DFT results

MACE-MPA-0 (machine-learned potential) predicts that rhombohedral Mo3Zr2N5 (molybdenum zirconium nitride) (R-3m, no. 166) has a C44 of 107.4 GPa, a VRH Poisson's ratio of 0.379, a polycrystalline longitudinal sound velocity of 6.323 km s⁻¹, a transverse elastic wave velocity in the polycrystal of 2.788 km s⁻¹ and an elastic Debye temperature θD of 417.2 K.
PET-OMAD-S+D3(BJ) (machine-learned potential) gives hexagonal NaTaSeS (P-6m2, no. 187) a C44 of 51.48 GPa, a VRH Poisson's ratio of 0.239, a polycrystalline longitudinal sound velocity of 4.563 km s⁻¹, a transverse elastic wave velocity in the polycrystal of 2.674 km s⁻¹ and an elastic Debye temperature θD of 338.5 K.
DFT-PBEsol predicts that Pb2Mg3As2O2 (I4/mmm) has a C44 of 42.38 GPa.
EAM (force field) gives α-Co (P63/mmc, no. 194) a C44 of 65.12 GPa. When it is measured, the C44 is 75.5 GPa (single crystal, 300 K).
DFT-PBEsol gives antiperovskite Ca3NBi a C44 of 51.31 GPa, a VRH Poisson's ratio of 0.165, a polycrystalline longitudinal sound velocity of 5.039 km s⁻¹, a transverse elastic wave velocity in the polycrystal of 3.191 km s⁻¹ and an elastic Debye temperature θD of 368.5 K.
PET-OMat-S (machine-learned potential) gives trigonal AuInTe2 (gold indium telluride) (P3m1, no. 156) a C44 of 4.79 GPa, a VRH Poisson's ratio of 0.381, a polycrystalline longitudinal sound velocity of 2.624 km s⁻¹, a transverse elastic wave velocity in the polycrystal of 1.152 km s⁻¹ and an elastic Debye temperature θD of 118.6 K.
MACE-MPA-0 (machine-learned potential) predicts that CdZn3O4 (P4/mmm) has a C44 of 60.47 GPa.
MACE-MPA-0 (machine-learned potential) gives rhombohedral Hf8O13 (hafnium oxide) (R-3, no. 148) a C44 of 46.30 GPa, a VRH Poisson's ratio of 0.399, a polycrystalline longitudinal sound velocity of 4.674 km s⁻¹, a transverse elastic wave velocity in the polycrystal of 1.915 km s⁻¹ and an elastic Debye temperature θD of 265.8 K.
DFT-PBEsol predicts that tetragonal ordered Ga1.5Al0.5NAs (P-4m2, no. 115) has a C44 of 65.93 GPa.
DFT-r2SCAN gives fcc Ir (Fm-3m) a C44 of 277.5 GPa, a VRH Poisson's ratio of 0.238, a polycrystalline longitudinal sound velocity of 5.574 km s⁻¹, a transverse elastic wave velocity in the polycrystal of 3.267 km s⁻¹ and an elastic Debye temperature θD of 445.2 K. Measurements on it find a C44 of 256 GPa (fcc, 298 K), a Poisson's ratio of 0.26 (fcc, 293 K), a longitudinal speed of sound of 5380 m/s (fcc, 293 K), a transverse speed of sound of 3.29 km/s (polycrystal) and a Debye temperature of 420 K (calorimetric, limit T to 0 K).
PET-OMat-S+D3(BJ) (machine-learned potential) gives trigonal ordered In0.25Ga0.75Te0.5Se0.5 (P3m1, no. 156) a C44 of 8.74 GPa.
Stillinger-Weber (force field) predicts that rhombohedral ordered CdS0.5Te0.5 (R3m, no. 160) has a C44 of 25.60 GPa, a VRH Poisson's ratio of 0.272, a polycrystalline longitudinal sound velocity of 3.906 km s⁻¹, a transverse elastic wave velocity in the polycrystal of 2.186 km s⁻¹ and an elastic Debye temperature θD of 235.4 K.
optB88-vdW predicts that rhombohedral ordered In0.5Ga0.5P0.5Sb0.5 (R3m, no. 160) (at a pressure of 3 GPa) has a C44 of 25.01 GPa, a VRH Poisson's ratio of 0.301, a polycrystalline longitudinal sound velocity of 4.483 km s⁻¹, a transverse elastic wave velocity in the polycrystal of 2.390 km s⁻¹ and an elastic Debye temperature θD of 264.5 K.
PET-OMat-S (machine-learned potential) gives hexagonal InAlS3 (indium aluminum sulfide) (P63/mmc, no. 194) a C44 of 42.68 GPa.
MACE-MPA-0 (machine-learned potential) predicts that trigonal HfMoN2 (hafnium molybdenum nitride) (P-3m1, no. 164) has a C44 of 126.9 GPa, a VRH Poisson's ratio of 0.306, a polycrystalline longitudinal sound velocity of 6.100 km s⁻¹, a transverse elastic wave velocity in the polycrystal of 3.225 km s⁻¹ and an elastic Debye temperature θD of 478.8 K.
DFT-PBEsol gives InCd3 (Pm-3m) (on the lattice of NbCd3) a C44 of 9.73 GPa, a VRH Poisson's ratio of 0.429, a polycrystalline longitudinal sound velocity of 3.826 km s⁻¹, a transverse elastic wave velocity in the polycrystal of 1.348 km s⁻¹ and an elastic Debye temperature θD of 171.3 K.